{"formula": "Te₃SeO₈(101)", "sg": "P-1", "case": "terminated by O over O, Se, O, Te (out of Te₂O), TeO (out of Te₂O), 2 O, O, O and Te", "xc": "r2SCAN+rVV10", "unoccupied surface-state position below the conduction band edge [eV]": 0.16, "mean in-plane tensile surface stress [N/m]": 0.1}
{"formula": "Ag₃NSeO₃", "sg": "R3c", "case": "neutral missing Se atom (v_Se), Se-rich", "xc": "DFT (r2SCAN)", "formation energy [eV]": 1.09}
{"formula": "Ta3O6N", "sg": "Cm", "case": "O vacancy, site 2a at 0.97 0 0.57, in the growth that favours it most", "xc": "r2SCAN with HSE06 band edges", "remark": "further charges may be stable; By its imaginary polar vibration the perfect crystal would distort at 0 K, and these numbers are for the undistorted form", "E_form at the VBM (q = +2) [eV]": -4.19, "E_form at the VBM (q = +1) [eV]": -0.88, "E_form at the VBM (q = 0) [eV]": 2.44}
{"formula": "PdNiBaO₄(101)", "sg": "Imma", "case": "terminated by a half-occupied layer of Ni over Ba, from the bulk band edges", "xc": "hybrid DFT (HSE06)", "ionization energy [eV]": 2.64}
{"formula": "bixbyite indium oxide", "sg": "Ia-3", "case": "Ge–H defect pair (Ge_In–Hᵢ)", "xc": "hybrid DFT (HSE06)", "complex binding energy (> 0 is attractive) for Fermi level at the host's own trapped hole's level [eV]": -0.14, "complex binding energy (> 0 is attractive) for EF at midgap [eV]": -0.14, "complex binding energy (> 0 is attractive) for EF at the CBM [eV]": -0.14, "complex binding energy (> 0 is attractive) for neutral defects [eV]": -0.14}
{"formula": "Na₂Sb₄O₇", "sg": "C2/c", "case": "Cl at the O position (Cl_O), site 8f at 0.21 0.32 0.04", "xc": "r2SCAN with HSE06 band edges", "remark": "further charges may be stable", "zero-phonon line energy E_ZPL for capture of a hole by the defect with charge -1 [eV]": 2.20, "Franck–Condon shift for hole capture at charge -1 [eV]": 0.88, "average phonon energy ⟨ħω⟩ for hole trapping at a defect of charge -1 [meV]": 46, "S (Huang–Rhys, lower bound) for h⁺ capture at q = -1": 19.1, "classical activation energy for non-radiative capture of a hole by the defect with charge -1 [eV]": 0.50, "vertical emission energy for radiative hole capture by the -1 state [eV]": 1.32}
{"formula": "Al₁₄Mg₃O₂₄", "sg": "Cm", "case": "antisite Al on the Mg sublattice (Al_Mg), site 2a at 0.17 0 0.42, in the growth that favours it most", "xc": "r2SCAN with HSE06 band edges", "remark": "further charges may be stable", "E_form at the VBM (q = +1) [eV]": -4.66, "E_form at the VBM (q = -1) [eV]": 8.67}
{"formula": "Zr₃Tl₂OF₁₂(10-14)", "sg": "R-3m", "case": "terminated by a half-occupied layer of F over a half-occupied layer of F and F, from the bulk band edges", "xc": "hybrid DFT (HSE06)", "ionization energy [eV]": 8.35}
{"formula": "SrTiO₃ (strontium titanate)", "sg": "P4mm", "case": "(110) facet, terminated by a half-occupied layer of O over SrTiO, from the bulk band edges", "experiment": "SrTiO3 (cubic perovskite, Pm-3m): ionisation energy 7.5 eV ((001) face, photoelectron spectroscopy)", "xc": "hybrid DFT (HSE06)", "ionization energy [eV]": 7.04}
{"formula": "Cr₃RbS₅(001)", "sg": "C2/m", "case": "terminated by a half-occupied layer of Cr over S, from the bulk band edges", "xc": "hybrid DFT (HSE06)", "CBM depth below vacuum [eV]": 2.67}
{"formula": "ScRu2", "sg": "P63/mmc", "case": "(10-10) surface, ending in Sc2Ru over 2 Ru", "xc": "DFT (r2SCAN)", "E_surf [J/m²]": 2.35}
{"formula": "GaScSr₂O₅", "sg": "Ima2", "case": "missing Ga atom (v_Ga)", "xc": "r2SCAN with HSE06 band edges", "remark": "further charges may be stable", "emission FWHM at 300 K for electron capture in charge state -2 [eV]": 0.72}
{"formula": "ferroelectric orthorhombic hafnium oxide", "case": "C–Si defect pair (C_O–Si_Hf)", "xc": "hybrid DFT (HSE06)", "remark": "the host may rearrange around C_O–Si_Hf(+6); C_O–Si_Hf(+6) may not be converged", "M_tot (q = +6) [μ_B]": 0}
{"formula": "SnCuTi(10-12)", "sg": "P6₃mc", "case": "terminated by Sn over Cu and 2 Ti", "xc": "DFT (r2SCAN)", "workfunction [eV]": 4.24}
{"formula": "Y₂Mo₃O₁₂ (yttrium molybdate)", "sg": "Pba2", "case": "Co at the Mo position (Co_Mo), site 4c at 0.2 0.51 0.09, in the growth that favours it most", "xc": "r2SCAN with HSE06 band edges", "remark": "further charges may be stable", "formation energy ΔEf with the Fermi level at the center of the bandgap [eV]": 4.28}
{"formula": "ZnMgS₂", "sg": "P-4m2", "case": "Li at the Mg position (Li_Mg), in the growth that favours it most", "xc": "r2SCAN with HSE06 band edges", "E_form at the VBM (q = +1) [eV]": 1.03, "E_form at the VBM (q = 0) [eV]": 1.08, "E_form at the VBM (q = -1) [eV]": 1.97}
{"formula": "AgBiS₂ (silver bismuth sulfide)", "sg": "R-3m", "case": "H interstitial (Hᵢ)", "xc": "DD-RSH-CAM", "(+/0) level relative to the valence band maximum [eV]": 1.03, "(+/0) level's depth below the conduction band minimum [eV]": 0.00}
{"formula": "ZrSe3", "sg": "P21/m", "case": "(100) surface, ending in Se over Se and Zr", "xc": "r2SCAN+rVV10", "surface relaxation Δz of the outer Se atoms (relative to the slab center, outward positive) [angstrom]": 0.14}
{"formula": "GeO (germanium monoxide)", "sg": "Pca2₁", "case": "As at the Ge position (As_Ge)", "xc": "r2SCAN+rVV10 with HSE06 band edges", "remark": "further charges may be stable", "(+/-) level relative to the valence band maximum [eV]": 1.50, "(+/-) level's depth below the conduction band minimum [eV]": 1.21, "(-/3-) level relative to the valence band maximum [eV]": 1.56, "(-/3-) level's depth below the conduction band minimum [eV]": 1.15}
{"formula": "V₃AsTe₃(10-10)", "sg": "P6₃/m", "case": "terminated by Te over V", "xc": "DFT (r2SCAN)", "E_surf [J/m²]": 0.61}
{"formula": "TiO₂ (titanium dioxide)", "sg": "P4₂/mnm", "case": "interstitial Na diffusion, rutile, +1 charge state", "xc": "DFT (r2SCAN)", "energy barrier for migration along [0 0 1] [eV]": 0.16, "upper bound on the 3D migration barrier [eV]": 1.08}
{"formula": "X1 phase yttrium orthosilicate", "case": "Mg at the Y position (Mg_Y), site 4e at 0.03 0.13 0.23, in the growth that favours it most", "xc": "r2SCAN with HSE06 band edges", "remark": "further charges may be stable", "formation energy ΔEf with the Fermi level at the center of the bandgap [eV]": 0.07}
{"formula": "PtSiSb", "sg": "Pbca", "xc": "r2SCAN with HSE06 band edges", "p-type doping limit above the VBM [eV]": -0.60, "depth of the n-type pinning level below EC [eV]": -0.48}
{"formula": "ScNiC2", "sg": "P4/nmm", "case": "(100) surface, ending in ScNiC2 over ScNiC2", "xc": "DFT (r2SCAN)", "E_surf [J/m²]": 2.21}
{"formula": "InHg₂AgSe₄", "sg": "Cm", "case": "missing Se atom (v_Se), site 2a at 0.82 0 0.81, in the growth that favours it most", "xc": "r2SCAN+rVV10 with HSE06 band edges", "formation energy ΔEf with the Fermi level at the center of the bandgap [eV]": 0.43}
{"formula": "Cu2SiSe3", "sg": "Cc", "case": "interstitial Si, in the growth that favours it most", "xc": "r2SCAN with HSE06 band edges", "remark": "further charges may be stable", "E_form at the VBM (q = +2) [eV]": 2.08, "E_form at the VBM (q = +1) [eV]": 2.65, "E_form at the VBM (q = 0) [eV]": 3.11, "E_form at the VBM (q = -1) [eV]": 4.19, "E_form at the VBM (q = -2) [eV]": 5.64}
{"formula": "MnCoB3", "sg": "Cmcm", "case": "(010) surface, ending in Co over B", "xc": "DFT (r2SCAN)", "sphere-integrated magnetic moment of the topmost cobalt atoms [μ_B]": 1.11, "sphere-integrated magnetic moment of the topmost manganese atoms [μ_B]": 2.53}
{"formula": "La₃Ba₄F₁₇", "sg": "P1", "case": "Y at the Ba position (Y_Ba), site 1a at 0.43 0.84 0.7", "xc": "r2SCAN with HSE06 band edges", "(+/0) level relative to the valence band maximum [eV]": 7.10, "(+/0) level's depth below the conduction band minimum [eV]": 1.18, "(0/-) level relative to the valence band maximum [eV]": 7.27, "(0/-) level's depth below the conduction band minimum [eV]": 1.01}
{"formula": "Nb₄CrS₈(10-11)", "sg": "P6₃/mmc", "case": "terminated by a half-occupied layer of S over 2 S and 4 Nb", "xc": "DFT (r2SCAN)", "workfunction [eV]": 5.09}
{"formula": "Li8TaNb7O24", "sg": "R3", "case": "Mn on Li's site, site 3a at 0 0 0.5, in the growth that favours it most", "xc": "r2SCAN with HSE06 band edges", "remark": "further charges may be stable", "E_form at the VBM (q = +6) [eV]": -10.79, "E_form at the VBM (q = +5) [eV]": -10.74, "E_form at the VBM (q = +4) [eV]": -10.18, "E_form at the VBM (q = +3) [eV]": -9.62, "E_form at the VBM (q = +2) [eV]": -6.82, "E_form at the VBM (q = +1) [eV]": -3.85}
{"formula": "VNb₂O₆(110)", "sg": "P4₂/mnm", "case": "terminated by 3 O over Nb₄V₂O₆, from the bulk band edges", "xc": "DFT (r2SCAN)", "CBM depth below vacuum [eV]": 4.32}
{"formula": "zinc-blende ZnSe", "sg": "F-43m", "case": "Al–vacancy defect pair (Al_Zn–v_Zn)", "xc": "hybrid DFT (HSE06)", "remark": "the host may rearrange around Al_Zn–v_Zn(+1); shallow levels aren't counted", "highest thermodynamically stable charge state [e]": 1}